Q: What does optB88-vdW give for substitutional silver on the indium site in cubic InAuMg (space group F-43m) (1 out of 16)?
A: The density of states within about 0.4 eV of the Fermi energy is 0.420 states/eV per atom.

Q: What does HSE06 give for hexagonal CuHf6Te2 (space group P-62m)?
A: The density of states within about 0.2 eV of the Fermi energy is 0.316 states/eV per atom.

Task: estimate the HSE06 result for the (010) surface of La2YRhPd2Sn3 (space group Amm2) (19.6 Å film) (remark: doubtful: it includes the strain energy of another functional's geometry).
Answer: surface energy σ 1.12 J/m2

Task: estimate the HSEsol+SOC result for the rhombohedral Pt3Ba(11-20) surface (space group R-3m) (6.8 Å thick).
Answer: theoretical VBM–CBM gap 0.00 eV

Task: estimate the PBEsol result for Ti2Ni (space group I4/mmm).
Answer: theoretical VBM–CBM gap 0.00 eV

Task: estimate the PBEsol result for the tetragonal Mg2Ba3(101) surface (space group P4/mmm) (12.6 Å thick).
Answer: surface energy σ 0.50 J/m2

When GeS2 (P21/c) is measured, the formation enthalpy is -125 kJ/mol (at 298 K, by fluorine bomb calorimetry).
Task: estimate the r²SCAN result for orthorhombic GeS2 (space group Fdd2) (remark: doubtful: it relaxed to a cell whose proportions differ from the given one's by over 8%).
Answer: ΔE_f -0.43 eV atom⁻¹

Q: What does r²SCAN give for triclinic Al12Co7 (space group P-1)?
A: The density of states within about 0.4 eV of the Fermi energy is 0.556 states/eV per atom.

Task: estimate the optPBE-vdW result for the tetragonal YSrSb(001) surface (space group I4/mmm) (8.6 Å thick).
Answer: density of states within about 0.2 eV of the Fermi energy 1.163 states/eV per atom

Task: estimate the r²SCAN result for substitutional platinum on the palladium site in hexagonal Au2Pd3Ca (space group P6/mmm) (5.56% Pt substitution).
Answer: lattice parameter along the a axis 5.395 Å, lattice parameter c 4.510 Å, average nearest-neighbor distance at the 8-coordinate dopant site 2.720 Å and relative change in mean atomic volume 0.026 %

Task: estimate the r²SCAN result for a neutral phosphorus vacancy (8-fold site) in hexagonal Co7P4 (space group P-6m2) (cobalt-rich, 33 atoms/cell) (remark: doubtful: it includes the strain energy of another functional's geometry).
Answer: ΔE_f 1.00 eV

Task: estimate the r²SCAN result for Ga substituting for Pd in PdSe2 (space group Pa-3) (1 in 8).
Answer: density of states within about 0.4 eV of the Fermi energy 0.544 states/eV per atom

Q: What does r²SCAN give for a neutral tellurium antisite on the arsenic site in tetragonal In2CuAsTe2 (space group I-4m2) (relative to the pure elements, supercell of 30 atoms)?
A: The ΔE_f is 0.58 eV.

Task: estimate the PBEsol result for substitutional niobium on the vanadium site in orthorhombic VCaNaO4 (space group Cmcm) (1 out of 4).
Answer: substitution energy E_sub -0.12 eV

Task: estimate the r2SCAN+D4 result for Tl substituting for Hg in AgHg2BS4 (space group Pmn21) (1 in 8).
Answer: substitution energy E_sub 0.47 eV

Task: estimate the r²SCAN result for CrPd8 (space group I4/mmm) (remark: not the ground state).
Answer: density of states within about 0.2 eV of the Fermi energy 1.468 states/eV per atom, electron spin polarization in an energy window around E_F 45.70 % and maximum atom-resolved spin moment 3.326 μ_B